Calculated properties

Boltzmann equation in PET-MAD, on a structure that the potential relaxed and DFT didn't predicts that SnZnHgTe4 [P-421m, No. 113] (temperature: 300) has a fractional contribution of the wave-like channel to κph at room temperature from the BTE using a machine-learning potential (MLP) of 4.77 %, a fraction of the scattering of heat-carrying phonons arising from four-phonon (4ph) processes at room temperature in a Boltzmann transport calculation with a machine learning interatomic potential (MLIP) of 14.7 %, a phonon MFP at 50% of cumulative κL at room temperature from the Boltzmann transport equation with an MLIP of 63.3 nm, a κph(300 K) along a from Boltzmann transport with a machine-learned force field of 1.21 W/(m K), a MLIP-based phonon thermal conductivity in the b direction at room temperature from Boltzmann transport theory of 1.21 W/(m K) and a κL along c at room temperature (MLIP-BTE) of 1.21 W/(m K). Boltzmann equation in PET-OMat, on a structure that the potential relaxed and DFT didn't predicts that YCu2O4 [I41/a] (temperature: 300) has a fractional contribution of the wave-like channel to κph at room temperature from the BTE using a machine-learning potential (MLP) of 3.96 %, a fraction of the scattering of heat-carrying phonons arising from four-phonon (4ph) processes at room temperature in a Boltzmann transport calculation with a machine learning interatomic potential (MLIP) of 3.8 %, a phonon MFP at 50% of cumulative κL at room temperature from the Boltzmann transport equation with an MLIP of 42.9 nm, a κph(300 K) along a from Boltzmann transport with a machine-learned force field of 10.92 W/(m K), a MLIP-based phonon thermal conductivity in the b direction at room temperature from Boltzmann transport theory of 10.92 W/(m K) and a κL along c at room temperature (MLIP-BTE) of 11.49 W/(m K). Boltzmann equation in PET-MAD, on a structure that the potential relaxed and DFT didn't predicts that Ir7SnCuBi4Te3Se8 [R3, No. 146] (temperature: 300) has a fractional contribution of the wave-like channel to κph at room temperature from the BTE using a machine-learning potential (MLP) of 6.00 %, a fraction of the scattering of heat-carrying phonons arising from four-phonon (4ph) processes at room temperature in a Boltzmann transport calculation with a machine learning interatomic potential (MLIP) of 14.5 %, a phonon MFP at 50% of cumulative κL at room temperature from the Boltzmann transport equation with an MLIP of 69.7 nm, a κph(300 K) along a from Boltzmann transport with a machine-learned force field of 2.55 W/(m K), a MLIP-based phonon thermal conductivity in the b direction at room temperature from Boltzmann transport theory of 2.55 W/(m K) and a κL along c at room temperature (MLIP-BTE) of 3.04 W/(m K). Boltzmann equation in PET-MAD, on a structure that the potential relaxed and DFT didn't predicts that SnPtTh [F-43m, No. 216] (temperature: 300) has a fractional contribution of the wave-like channel to κph at room temperature from the BTE using a machine-learning potential (MLP) of 2.00 %, a fraction of the scattering of heat-carrying phonons arising from four-phonon (4ph) processes at room temperature in a Boltzmann transport calculation with a machine learning interatomic potential (MLIP) of 13.0 %, a phonon MFP at 50% of cumulative κL at room temperature from the Boltzmann transport equation with an MLIP of 17.5 nm, a κph(300 K) along a from Boltzmann transport with a machine-learned force field of 3.34 W/(m K), a MLIP-based phonon thermal conductivity in the b direction at room temperature from Boltzmann transport theory of 3.34 W/(m K) and a κL along c at room temperature (MLIP-BTE) of 3.34 W/(m K). Boltzmann equation in PET-OMat, on a structure that the potential relaxed and DFT didn't gives V2Al2CaBaSi2O12 [P-1, No. 2] (temperature: 300) a fractional contribution of the wave-like channel to κph at room temperature from the BTE using a machine-learning potential (MLP) of 26.86 %, a fraction of the scattering of heat-carrying phonons arising from four-phonon (4ph) processes at room temperature in a Boltzmann transport calculation with a machine learning interatomic potential (MLIP) of 8.8 %, a phonon MFP at 50% of cumulative κL at room temperature from the Boltzmann transport equation with an MLIP of 2.5 nm, a κph(300 K) along a from Boltzmann transport with a machine-learned force field of 3.41 W/(m K), a MLIP-based phonon thermal conductivity in the b direction at room temperature from Boltzmann transport theory of 3.31 W/(m K) and a κL along c at room temperature (MLIP-BTE) of 0.66 W/(m K). Boltzmann equation in PET-MAD, on a structure that the potential relaxed and DFT didn't predicts that Al2Ca7Si2Te6 [P-3m1, No. 164] (temperature: 300) has a fractional contribution of the wave-like channel to κph at room temperature from the BTE using a machine-learning potential (MLP) of 6.69 %, a fraction of the scattering of heat-carrying phonons arising from four-phonon (4ph) processes at room temperature in a Boltzmann transport calculation with a machine learning interatomic potential (MLIP) of 7.6 %, a phonon MFP at 50% of cumulative κL at room temperature from the Boltzmann transport equation with an MLIP of 33.2 nm, a κph(300 K) along a from Boltzmann transport with a machine-learned force field of 4.12 W/(m K), a MLIP-based phonon thermal conductivity in the b direction at room temperature from Boltzmann transport theory of 4.12 W/(m K) and a κL along c at room temperature (MLIP-BTE) of 2.72 W/(m K). Boltzmann equation in PET-MAD, on a structure that the potential relaxed and DFT didn't gives AlO2H [Pmn21, No. 31] (temperature: 300) a fractional contribution of the wave-like channel to κph at room temperature from the BTE using a machine-learning potential (MLP) of 1.00 %, a fraction of the scattering of heat-carrying phonons arising from four-phonon (4ph) processes at room temperature in a Boltzmann transport calculation with a machine learning interatomic potential (MLIP) of 4.0 %, a phonon MFP at 50% of cumulative κL at room temperature from the Boltzmann transport equation with an MLIP of 20.9 nm, a κph(300 K) along a from Boltzmann transport with a machine-learned force field of 34.46 W/(m K), a MLIP-based phonon thermal conductivity in the b direction at room temperature from Boltzmann transport theory of 19.48 W/(m K) and a κL along c at room temperature (MLIP-BTE) of 23.69 W/(m K). In the lab, it shows a thermal conductivity of 10.9 W/(m K) (polycrystal, 295 K, time-domain thermoreflectance). Boltzmann equation in PET-MAD, on a structure that the potential relaxed and DFT didn't predicts that MgCo2O4 [Fd-3m] (temperature: 300) has a fractional contribution of the wave-like channel to κph at room temperature from the BTE using a machine-learning potential (MLP) of 1.50 %, a fraction of the scattering of heat-carrying phonons arising from four-phonon (4ph) processes at room temperature in a Boltzmann transport calculation with a machine learning interatomic potential (MLIP) of 2.6 %, a phonon MFP at 50% of cumulative κL at room temperature from the Boltzmann transport equation with an MLIP of 198.1 nm, a κph(300 K) along a from Boltzmann transport with a machine-learned force field of 73.32 W/(m K), a MLIP-based phonon thermal conductivity in the b direction at room temperature from Boltzmann transport theory of 73.32 W/(m K) and a κL along c at room temperature (MLIP-BTE) of 73.32 W/(m K). Boltzmann equation in PET-MAD, on a structure that the potential relaxed and DFT didn't predicts that NaAcO2 [P21/c] (temperature: 300) has a fractional contribution of the wave-like channel to κph at room temperature from the BTE using a machine-learning potential (MLP) of 37.00 %, a fraction of the scattering of heat-carrying phonons arising from four-phonon (4ph) processes at room temperature in a Boltzmann transport calculation with a machine learning interatomic potential (MLIP) of 16.0 %, a phonon MFP at 50% of cumulative κL at room temperature from the Boltzmann transport equation with an MLIP of 4.2 nm, a κph(300 K) along a from Boltzmann transport with a machine-learned force field of 1.18 W/(m K), a MLIP-based phonon thermal conductivity in the b direction at room temperature from Boltzmann transport theory of 0.91 W/(m K) and a κL along c at room temperature (MLIP-BTE) of 1.33 W/(m K). Boltzmann equation in PET-MAD, on a structure that the potential relaxed and DFT didn't gives Y2TeS2 [P-3m1, No. 164] (temperature: 300) a fractional contribution of the wave-like channel to κph at room temperature from the BTE using a machine-learning potential (MLP) of 3.30 %, a fraction of the scattering of heat-carrying phonons arising from four-phonon (4ph) processes at room temperature in a Boltzmann transport calculation with a machine learning interatomic potential (MLIP) of 9.1 %, a phonon MFP at 50% of cumulative κL at room temperature from the Boltzmann transport equation with an MLIP of 17.1 nm, a κph(300 K) along a from Boltzmann transport with a machine-learned force field of 2.87 W/(m K), a MLIP-based phonon thermal conductivity in the b direction at room temperature from Boltzmann transport theory of 2.87 W/(m K) and a κL along c at room temperature (MLIP-BTE) of 3.07 W/(m K). Boltzmann equation in PET-MAD, on a structure that the potential relaxed and DFT didn't gives SnHfO4 [P2/m, No. 10] (temperature: 300) a fractional contribution of the wave-like channel to κph at room temperature from the BTE using a machine-learning potential (MLP) of 2.43 %, a fraction of the scattering of heat-carrying phonons arising from four-phonon (4ph) processes at room temperature in a Boltzmann transport calculation with a machine learning interatomic potential (MLIP) of 4.1 %, a phonon MFP at 50% of cumulative κL at room temperature from the Boltzmann transport equation with an MLIP of 57.9 nm, a κph(300 K) along a from Boltzmann transport with a machine-learned force field of 15.91 W/(m K), a MLIP-based phonon thermal conductivity in the b direction at room temperature from Boltzmann transport theory of 25.03 W/(m K) and a κL along c at room temperature (MLIP-BTE) of 18.16 W/(m K). Boltzmann equation in PET-MAD, on a structure that the potential relaxed and DFT didn't predicts that ScAuSn [F-43m] (temperature: 300) has a fractional contribution of the wave-like channel to κph at room temperature from the BTE using a machine-learning potential (MLP) of 0.82 %, a fraction of the scattering of heat-carrying phonons arising from four-phonon (4ph) processes at room temperature in a Boltzmann transport calculation with a machine learning interatomic potential (MLIP) of 5.6 %, a phonon MFP at 50% of cumulative κL at room temperature from the Boltzmann transport equation with an MLIP of 157.6 nm, a κph(300 K) along a from Boltzmann transport with a machine-learned force field of 11.71 W/(m K), a MLIP-based phonon thermal conductivity in the b direction at room temperature from Boltzmann transport theory of 11.71 W/(m K) and a κL along c at room temperature (MLIP-BTE) of 11.71 W/(m K). As measured, ScAuSn (F-43m) has a thermal conductivity of 11 W/(m K) (polycrystal, 295 K, less the electrons' part, flash diffusivity with Dulong-Petit heat capacity). Boltzmann equation in PET-MAD, on a structure that the potential relaxed and DFT didn't predicts that CuCsO [Cmcm, No. 63] (temperature: 300) has a fractional contribution of the wave-like channel to κph at room temperature from the BTE using a machine-learning potential (MLP) of 11.00 %, a fraction of the scattering of heat-carrying phonons arising from four-phonon (4ph) processes at room temperature in a Boltzmann transport calculation with a machine learning interatomic potential (MLIP) of 21.0 %, a phonon MFP at 50% of cumulative κL at room temperature from the Boltzmann transport equation with an MLIP of 3.0 nm, a κph(300 K) along a from Boltzmann transport with a machine-learned force field of 0.78 W/(m K), a MLIP-based phonon thermal conductivity in the b direction at room temperature from Boltzmann transport theory of 0.55 W/(m K) and a κL along c at room temperature (MLIP-BTE) of 1.97 W/(m K). Boltzmann equation in PET-MAD, on a structure that the potential relaxed and DFT didn't gives Be2ZnTe3 [Imm2, No. 44] (temperature: 300) a fractional contribution of the wave-like channel to κph at room temperature from the BTE using a machine-learning potential (MLP) of 0.38 %, a fraction of the scattering of heat-carrying phonons arising from four-phonon (4ph) processes at room temperature in a Boltzmann transport calculation with a machine learning interatomic potential (MLIP) of 8.3 %, a phonon MFP at 50% of cumulative κL at room temperature from the Boltzmann transport equation with an MLIP of 221.2 nm, a κph(300 K) along a from Boltzmann transport with a machine-learned force field of 19.95 W/(m K), a MLIP-based phonon thermal conductivity in the b direction at room temperature from Boltzmann transport theory of 24.42 W/(m K) and a κL along c at room temperature (MLIP-BTE) of 21.99 W/(m K). Boltzmann equation in PET-MAD, on a structure that the potential relaxed and DFT didn't predicts that Cu6PbO8 [Fm-3m, No. 225] (temperature: 300, grain: 50) has a fractional contribution of the wave-like channel to κph at room temperature from the BTE using a machine-learning potential (MLP) of 2.83 %, a fraction of the scattering of heat-carrying phonons arising from four-phonon (4ph) processes at room temperature in a Boltzmann transport calculation with a machine learning interatomic potential (MLIP) of 4.1 %, a phonon MFP at 50% of cumulative κL at room temperature from the Boltzmann transport equation with an MLIP of 69.3 nm, a κph(300 K) along a from Boltzmann transport with a machine-learned force field of 11.21 W/(m K), a MLIP-based phonon thermal conductivity in the b direction at room temperature from Boltzmann transport theory of 11.21 W/(m K) and a κL along c at room temperature (MLIP-BTE) of 11.21 W/(m K). Boltzmann equation in PET-MAD, on a structure that the potential relaxed and DFT didn't gives CsHgGaSe3 [C2/c] (temperature: 300) a fractional contribution of the wave-like channel to κph at room temperature from the BTE using a machine-learning potential (MLP) of 32.77 %, a fraction of the scattering of heat-carrying phonons arising from four-phonon (4ph) processes at room temperature in a Boltzmann transport calculation with a machine learning interatomic potential (MLIP) of 14.1 %, a phonon MFP at 50% of cumulative κL at room temperature from the Boltzmann transport equation with an MLIP of 15.1 nm, a κph(300 K) along a from Boltzmann transport with a machine-learned force field of 0.61 W/(m K), a MLIP-based phonon thermal conductivity in the b direction at room temperature from Boltzmann transport theory of 0.60 W/(m K) and a κL along c at room temperature (MLIP-BTE) of 0.28 W/(m K). Boltzmann equation in PET-OMat, on a structure that the potential relaxed and DFT didn't gives ThCeO4 [R-3m, No. 166] (temperature: 300) a fractional contribution of the wave-like channel to κph at room temperature from the BTE using a machine-learning potential (MLP) of 6.98 %, a fraction of the scattering of heat-carrying phonons arising from four-phonon (4ph) processes at room temperature in a Boltzmann transport calculation with a machine learning interatomic potential (MLIP) of 4.2 %, a phonon MFP at 50% of cumulative κL at room temperature from the Boltzmann transport equation with an MLIP of 13.5 nm, a κph(300 K) along a from Boltzmann transport with a machine-learned force field of 8.04 W/(m K), a MLIP-based phonon thermal conductivity in the b direction at room temperature from Boltzmann transport theory of 8.04 W/(m K) and a κL along c at room temperature (MLIP-BTE) of 8.21 W/(m K). Boltzmann equation in PET-MAD, on a structure that the potential relaxed and DFT didn't predicts that Be2W2HfC4 [R-3m, No. 166] (temperature: 300) has a fractional contribution of the wave-like channel to κph at room temperature from the BTE using a machine-learning potential (MLP) of 0.29 %, a fraction of the scattering of heat-carrying phonons arising from four-phonon (4ph) processes at room temperature in a Boltzmann transport calculation with a machine learning interatomic potential (MLIP) of 12.7 %, a phonon MFP at 50% of cumulative κL at room temperature from the Boltzmann transport equation with an MLIP of 95.4 nm, a κph(300 K) along a from Boltzmann transport with a machine-learned force field of 48.08 W/(m K), a MLIP-based phonon thermal conductivity in the b direction at room temperature from Boltzmann transport theory of 48.08 W/(m K) and a κL along c at room temperature (MLIP-BTE) of 16.17 W/(m K).